DFT results

compound & space group & case & functional & remark & result & measured \\
\hline
PrIrAl6 & P4/mmm & - & r2SCAN & - & E$_{form}$ -0.6 eV atom⁻¹ & - \\
ZnMnGeO$_4$ & P4$_3$22 & - & r²SCAN+U+rVV10 & - & D$_{calc}$ 5.69 g/cm^3; energy above the lowest-energy combination of other phases 13 meV/atom & - \\
NdMg$_{12}$ & I4/mmm & - & r2SCAN & - & atomic volume 24 A^3/atom & volume = 24.24 Å³/atom (diffraction) \\
zinc-blende GaAs & F-43m & - & the study of doping limits (r²SCAN, against HSE06's band edges) & - & p-type Fermi-level pinning energy above the valence-band maximum -0.92 eV; E$_C$ − E$_F$ at the n-type doping limit -0.34 eV; lower of the n-type and p-type doping limits -0.92 eV & - \\
Hf$_3$GaC & Cmcm & Cl interstitial & r2SCAN & with one C atom pushed out of its site, with the framework broken & interstitial chlorine binding energy -1.71 eV & - \\
Cu2SiTe2Se & Imm2 & (010) surface & r²SCAN+rVV10 & - & vacuum work function 4.7 eV & - \\
Sc$_4$AlN$_3$(10$\bar{1}$1) surface & P6$_3$/mmc & - & r²SCAN+rVV10 & - & surface energy σ 1.9 J/m² & - \\
LaIr2Si2 & I4/mmm & - & r2SCAN & - & atomic volume 18 A^3/atom & volume = 17.18 Å³/atom (diffraction) \\
Tb₂PbTe₄(100) & Pnma, No. 62 & - & r²SCAN+rVV10 & - & surface energy σ 0.5 J/m² & - \\
Er2Co2Sn & Immm & - & r2SCAN & - & D$_{calc}$ 9.79 g/cm^3; energy above the lowest-energy combination of other phases 103 meV/atom; density of states at the Fermi level 0.64 per eV per atom & - \\
Th$_5$Tc$_3$(0001) surface & P6$_3$/mcm & - & PBEsol & - & surface energy σ 1.3 J/m² & - \\
HfMnSi$_2$ & Pbam & NM calculation & r2SCAN & - & atomic volume 14 A^3/atom & - \\
AgGaOS & P2$_1$/c & - & r2SCAN & - & total magnetic moment per atom 0.0 μ_B/atom & - \\
rhombohedral BiAlO$_3$ & - & Ag interstitial & r²SCAN, against HSE06's band edges & - & donor level below the CBM 0.54 eV; acceptor ionisation energy (E$_A$ − E$_V$) 3.60 eV; deepest defect level measured from the nearest band edge 1.75 eV & - \\
Ca$_2$SnGe$_2$(110) surface & P4/mbm & different surface termination & r2SCAN & - & surface energy σ 0.7 J/m² & - \\
Y$_3$Zn$_2$Al & P$\bar{3}$m1 & - & r²SCAN+rVV10 & - & modulus of rigidity 43 GPa; Young's modulus E 107 GPa & - \\